Computed values

Within r2SCANh, rhombohedral RbAg2RhF6 (space group R-3) (under biaxial strain of +1.6% in the (11-20) plane) is found to have a calculated min. direct gap of 3.410 eV.
rhombohedral SrMgS2O8 (space group R-3) (fixed BaMgS2O8 cell) was studied in DFT (LDA), where its calculated min. direct gap equals 5.601 eV.
Within Hartree-Fock, rhombohedral Ba2BN2Br (space group R-3m) is found to have a calculated min. direct gap of 10.23 eV.
tetragonal Bi2VSbO8 (space group I-4) (at 10 GPa) was studied in DFT-r2SCAN, where its calculated min. direct gap equals 2.466 eV.
Within DFT-PBEsol, rhombohedral MgCd4Se2Te3 (space group R3m) (at 4 GPa) is found to have a calculated min. direct gap of 0.446 eV.
monoclinic Rb2AcLaSe4 (space group P2/m) (fixed K2AcLaSe4 cell) was studied in DSH, where its calculated min. direct gap equals 3.846 eV.
Within PBE0, orthorhombic In2Al2PSb3 (space group Pmm2) is found to have a calculated min. direct gap of 1.597 eV.
Within HISS+SOC, Ba3Hf2SnO9 (space group P-3m1) (on the lattice of Ba3Ti2SnO9) is found to have a calculated min. direct gap of 7.190 eV.
rhombohedral Ag2TeCl6 (space group R-3) was studied in DFT (LDA), where its calculated min. direct gap equals 2.391 eV.
Within DFT-PBEsol, monoclinic ordered Mg0.75Cd0.25O (space group C2/m) is found to have a calculated min. direct gap of 2.715 eV.
tetragonal CuGa2PSe2 (space group I-4m2) was studied in DFT-HSE06, where its calculated min. direct gap equals 1.277 eV and its hole conductivity effective mass (directional harmonic mean) equals 0.291 m_0.
In2AlGaNAs3 (space group Cm) was studied in DFT-r2SCAN, where its calculated min. direct gap equals 0.319 eV.
tetragonal BaSe2S (space group P-42_1m) (-2% strain applied along the [100] axis) was studied in HISS, where its calculated min. direct gap equals 2.359 eV.
Within DFT-HSE06, ZnGa4P4S (space group R3m) (on the lattice of CdGa4P4S) is found to have a calculated min. direct gap of 2.223 eV.
Within DD-RSH-CAM, B1 KF (under biaxial strain of +0.8% in the (111) plane) is found to have a calculated min. direct gap of 12.44 eV. In experiments on unstrained KF (rock salt, Fm-3m), the band gap is 10.8 eV (mostly low-temperature values).
Within DD-RSH-CAM, tetragonal Rb2Sc2F4Br3Cl (space group I4mm) (biaxially strained by -4.5% in the (001) plane, cell otherwise fixed) is found to have a calculated min. direct gap of 7.820 eV.
Within DD-r2SCANH, cubic Cs2RbRhCl6 (space group Fm-3m) is found to have a calculated min. direct gap of 5.501 eV.
Within DFT-PBEsol, orthorhombic CN (space group Pnnm) (+0.5% strain applied along the [010] axis) is found to have a calculated min. direct gap of 4.537 eV.
Within HISS, La2Al2O2Se3S (space group Pmc21) (on the lattice of La2Ga2O2Se3S) is found to have a calculated min. direct gap of 2.935 eV.
Within evGW0@r2SCAN, rhombohedral Pb3ZnSTe3 (space group R3m) is found to have a calculated min. direct gap of 1.611 eV.
Within SCAN, rhombohedral LuCuSe2 (space group R-3m) is found to have a calculated min. direct gap of 2.519 eV.
Within DFT-HSE06, orthorhombic MgB2C2 (space group Pnnm) (at 20 GPa) is found to have a calculated min. direct gap of 2.514 eV.
rhombohedral ordered Mg0.5Zn0.5O (space group R3m) (under biaxial strain of +2% in the (0001) plane) was studied in HSE06@PBE, where its calculated min. direct gap equals 3.385 eV. As measured, Mg0.5Zn0.5O (alloy, P63mc) has a band gap of 4.5 eV (film).
Within evGW@r2SCAN, orthorhombic AgGaSTe (space group I2_12_12_1) is found to have a calculated min. direct gap of 1.725 eV.